First-principles data

* ZrSnO<sub>4</sub> (space group P-4m2): PBE+SOC calculated direct gap E<sub>g</sub>,dir 1.734 eV
* h-BN: GW (G0W0@PBE) calculated direct gap E<sub>g</sub>,dir 5.122 eV; vs measured: BN (hexagonal (h-BN), P63/mmc): smallest direct gap 6.45 eV (film, doped, 300 K, photocurrent excitation spectroscopy)
* cubic perovskite BaTiO<sub>3</sub>, under uniaxial strain of -3.6% in the [110] direction: HSE03 calculated direct gap E<sub>g</sub>,dir 2.831 eV; vs measured: unstrained BaTiO3 (Pm-3m): band gap 3.41 eV (thermal gap from high-temperature equilibrium conductivity (above 600 C), conductivity minimum vs PO2)
* LaPb<sub>2</sub>NbO<sub>6</sub> (space group Amm2): DFT (r2SCAN) calculated direct gap E<sub>g</sub>,dir 3.310 eV